Simulation summary

We ran DFT (LDA) on Sb4Se3STe2 (space group Pm) and found that its formation energy is -0.26 eV per atom.
We ran DFT-PBE on MgHg3O4 (space group P3m1) and found that its formation energy is -0.75 eV per atom.
When CaMg3CdO5 (space group Imm2) is calculated with DFT-PBE (remark: doubtful: it includes the strain energy of another functional's geometry), the formation energy is -2.30 eV per atom.
When Al5SbP2As2 (space group P1) is calculated with DFT-PBEsol, the formation energy is -0.40 eV per atom.
We ran DFT-PBE on the scandium aluminum nitride ScAlN2 (space group C2/m) and found that its formation energy is -1.45 eV per atom.
We ran PBE+D3(BJ) on Na3BN2 (space group P21/c) (remark: doubtful: it includes the strain energy of another functional's geometry) and found that its formation energy is -0.59 eV per atom.
When TaGeSi (space group P3212) is calculated with PET-OMat-S (machine-learned potential), the formation energy is -0.32 eV per atom.
When GaAl5P3As3 (space group Cm) is calculated with PBEsol+D3 (remark: doubtful: it includes the strain energy of another functional's geometry), the formation energy is -0.46 eV per atom.
When the gallium aluminum oxide Ga3AlO6 (space group R3) is calculated with AM05, the formation energy is -2.15 eV per atom.
We ran MACE-MPA-0 (machine-learned potential) on MnCoP (space group P-62m) and found that its formation energy is -0.65 eV per atom.
We ran r2SCAN+rVV10 on Li4SeSO8 (space group P-1) (remark: doubtful: it includes the strain energy of another functional's geometry) and found that its formation energy is -1.88 eV per atom.
We ran PET-OMat-S (machine-learned potential) on NaCl-type tin selenide and found that its formation energy is -0.44 eV per atom. Experimentally, SnSe (Pnma) has a formation enthalpy of -88.7 kJ/mol (298.15 K).
When ScNbC2 (space group R-3m) is calculated with PET-OMat-S (machine-learned potential), the formation energy is -0.62 eV per atom.
When the indium gallium arsenide In2Ga3As5 (space group Imm2) is calculated with DFT-PBE, the formation energy is -0.30 eV per atom.
We ran rVV10 on Mo3PtTe2Se6 (space group Pm) and found that its formation energy is -0.31 eV per atom.
When In5As3Sb2 (space group Cm) is calculated with DFT-PBE, the formation energy is -0.18 eV per atom.
We ran r2SCAN+rVV10 on the tungsten molybdenum selenide WMoSe4 (space group Pmma) (remark: doubtful: it includes the strain energy of another functional's geometry) and found that its formation energy is -0.67 eV per atom.
When NaCl-type indium monotelluride is calculated with SevenNet-0 (machine-learned potential), the formation energy is -0.31 eV per atom. As measured, InTe (I4/mcm) has a formation enthalpy of -17.2 kcal/mol (298 K).
We ran DFT-r2SCAN on PdPt7Se8 (space group Pm) (remark: doubtful: it includes the strain energy of another functional's geometry) and found that its formation energy is -0.38 eV per atom.
We ran PBE+D3(BJ) on a two-dimensional crystal of stage-2 LiC12 (1 ML) and found that its formation energy is -0.05 eV per atom.
When RbCsBrI (space group I4/mmm) is calculated with PET-OMat-S (machine-learned potential), the formation energy is -1.71 eV per atom.
When Sc4InN5 (space group I4/m) is calculated with DFT-PBEsol, the formation energy is -1.60 eV per atom.
We ran PBE+D3(BJ) on a two-dimensional crystal of 1T-tantalum disulfide (1 ML) and found that its formation energy is -1.03 eV per atom.
When HfTiN2 (space group Pmmn) is calculated with r2SCAN+D3(BJ)-ATM, the formation energy is -1.87 eV per atom.
We ran PET-MAD-S 1.6 (machine-learned potential) on In5PAs2Sb2 (space group R3m) and found that its formation energy is -0.29 eV per atom.
We ran PET-OMAD-S+D3(BJ) (machine-learned potential) on Sc2InGa2N5 (space group Cm) and found that its formation energy is -0.95 eV per atom.
When the cesium rubidium gold germanide Cs3Rb3Au2Ge8 (space group Pmm2) is calculated with PW91 (remark: doubtful: it includes the strain energy of another functional's geometry), the formation energy is -0.28 eV per atom.
We ran PET-OMat-S (machine-learned potential) on PtAs2 (space group Pa-3) and found that its formation energy is -0.52 eV per atom. Measurements on PtAs2 (Pa-3) find a formation enthalpy of -175.7 kJ/mol (powder, 298 K, torsion effusion decomposition pressures).
We ran DFT-PBEsol on the hafnium molybdenum tungsten oxide Hf2MoWO10 (space group Pm) and found that its formation energy is -2.45 eV per atom.
We ran MACE-MPA-0 (machine-learned potential) on the calcium titanium oxide CaTi2O5 (space group Pmmn) and found that its formation energy is -3.28 eV per atom.
We ran rev-vdW-DF2 on a two-dimensional crystal of SnBaPCl (space group R3m) (1 ML) and found that its formation energy is -1.17 eV per atom.
We ran DFT-r2SCAN on the tantalum titanium vanadium oxide Ta2TiVO8 (space group Cm) (remark: doubtful: it includes the strain energy of another functional's geometry) and found that its formation energy is -2.99 eV per atom.